Benchmark for HCl (Cmc21)

Volume: calculated: rev-vdW-DF2 18.76 Å³/atom; r²SCAN+D4 18.81 Å³/atom; r²SCAN 19.8 Å³/atom; r²SCAN+rVV10 18 Å³/atom; PET-MAD-S 1.6+D3(BJ) (machine-learned potential) 18.33 Å³/atom | experiment: 19.77 Å³/atom (diffraction)
Density: calculated: r²SCAN+D4 1.61 g/cm³; rev-vdW-DF2 1.61 g/cm³; r²SCAN+rVV10 1.68 g/cm³; r²SCAN 1.53 g/cm³ | experiment: 1.507 g/cm³ (rhombic, 81 K); 1.56 g/cm³ (solid, corrected to 0 K)